First-principles data

ScGaZnO4 (R3m) / revTPSS / calculated energy band gap 2.3 eV
Cu3TeS3Cl (R3m), +1.5% shear strain between [1-100] and [11-20] / WC / me* 0.56 m₀
ordered Zr0.25Ti0.75O2 (Cmmm, #65), +4.5% shear strain between [100] and [010] / r²SCAN+D3(BJ)-ATM / lowest zone-center optical phonon frequency (negative if imaginary) -97.53 cm^-1
ordered Zr0.75Ti0.25O2 (Amm2, #38), -0.5% uniaxial strain along [100] / DFT-PBE / longest O–X distance (X = first-shell neighbor) 2.094 Å / average lateral strain 0.190 %
Hf2ZrSe3Te3 (Cm), -2% uniaxial strain along [010] / PBE+D3(BJ) / longest Hf–X distance (X = first-shell neighbor) 2.879 Å / average lateral strain 0.415 %
ordered ZnSe0.5Te0.5 (P3m1, #156), -0.5% biaxial strain in the (11-20) plane / DFT-PBEsol (remark: without LO-TO splitting) / highest optical phonon frequency at Γ 217 cm^-1
MoNbS4, atomically thin sheet / DFT-PBE / workfunction 5.9 eV
neodymium cuprate (I4/mmm, #139) / DFT-HSE06 / net magnetic moment μ 0.9 Bohr magnetons per atom
Zr3O (P6322) / LDA (VWN) (remark: doubtful: the average over energy may be far from the value at the Fermi level itself, and can even change the other way) / DOS within ~0.2 eV of EF 0.713 states/eV per atom
CuZr (Pm-3m) / revPBE (remark: doubtful) / maximum site-projected spin moment 0.316 μ_B
K2ClI (R-3m) / GW (G0W0 from PBEsol) / calculated smallest direct gap 6.239 eV
ordered Cd0.5Hg0.5S (P3m1, #156) / DFT-PBEsol / polycrystalline shear modulus in the Voigt-Reuss-Hill approximation 16.46 GPa / VRH Young's modulus 45.29 GPa / elastic constant C11 84.75 GPa / elastic constant C12 52.96 GPa / elastic constant C13 44.33 GPa
potassium metagermanate (C2/c, #15) / rev-vdW-DF2 (remark: doubtful) / harmonic mean of the directional hole effective masses 3.624 m₀
bismuth scandate (P4mm, #99), at 5 GPa / SevenNet-0 (machine-learned potential) / volume per atom 14 Å^3/atom [experiment: BiScO3 (C2) at ambient pressure: volume 13.73 Å³/atom (diffraction)]
BN, sheet, +3% biaxial strain in its plane / MACE-MPA-0 (machine-learned potential) / strain energy 37.53 meV atom⁻¹ / mean in-plane stress (σxx + σyy)/2 (negative in compression) 6.888 N/m
BiSbTe2 (P3m1, #156), -2.4% biaxial strain in the (0001) plane / PBE+D3(BJ) (remark: without LO-TO splitting) / highest optical phonon frequency at Γ 167 cm^-1
C14 Laves phase Cr2Ti / DFT-r2SCAN / DOS within ~0.4 eV of EF 0.672 states/eV per atom
Co3Cr3Ir2 (P-6m2, #187), +1.6% biaxial strain in the (0001) plane, other dimensions held / DFT (LDA) / mean nearest-neighbor separation 2.480 Å / smallest first-neighbour distance of cobalt 2.465 Å / longest Co–X distance (X = first-shell neighbor) 2.655 Å
BaO6PbTi2 (Amm2, #38), +1.5% biaxial strain in the (001) plane / SCAN / volume per atom 13 Å^3/atom
Al2AsGaP2 (Cm, #8), +3% biaxial strain in the (001) plane, other dimensions held / HSE06@PBE / calculated energy band gap 1.9 eV
antifluorite lithium telluride, -1.5% uniaxial strain along [001] / HSE06@PBE / calculated energy band gap 3.0 eV
LiMg (P4/mmm, #123), on the lattice of LiBi / DFT-r2SCAN / DOS within ~0.2 eV of EF 0.401 states/eV per atom / ⟨vF⟩ 10.17 10⁵ m/s / elastic constant C11 33.50 GPa / elastic constant C12 -0.41 GPa / elastic constant C13 12.47 GPa / elastic constant C33 9.75 GPa
CdF4Sr (R-3m, #166) / DFT-PBEsol / bulk elastic modulus 89 GPa
LiNaO6Ta2 (R3, #146) / WC / volume per atom 12 Å^3/atom